Computed values

Crystal, Space group, Case, Functional, Bulk modulus K [GPa], experiment
ordered Hf0.75Zr0.25B, Cm, -, MACE-MPA-0 (machine-learned potential), 172, -
Cu2TlAlS4, I-4, -, GGA-PBEsol, 77, -
Zr2IrNi3, R-3m, -, SevenNet-0 (machine-learned potential), 182, -
magnesite (MgCO3), R-3c, at 10 GPa, PET-OMAD-S (machine-learned potential), 158, "MgCO3 (calcite structure, R-3c): bulk modulus = 107 GPa (powder, 300 K, high-pressure energy-dispersive XRD)"
Rb2Cd2H4ClF, I4/mmm, -, rVV10, 38, -
InGaAl2Sb3As, Cm, -, PET-OMAD-S (machine-learned potential), 51, -
FeCoAl2, Fm-3m, -, r²SCAN, 199, -
Sr3ZnAl3Si2, P-62m, -, MACE-MPA-0 (machine-learned potential), 49, -